DFT results

According to DFT (PBEsol), Ta$_{4}$Nb$_{4}$NiPd$_{3}$ (space group I4mm) (at 3 GPa) has a V/N of 16 A^3/atom. According to DFT (PBEsol), LaCo3Pd2 (space group Cmmm) (-2% uniaxial strain along [010]) has a V/N of 16 A^3/atom. According to DFT (r2SCAN), Ti3Al (space group P63/mmc) has a V/N of 17 A^3/atom. When it is measured, the volume is 16.72 Å³/atom (300 K, diffraction). According to optB88-vdW, CaSc2Pt3 (space group P4/mmm) has a V/N of 19 A^3/atom.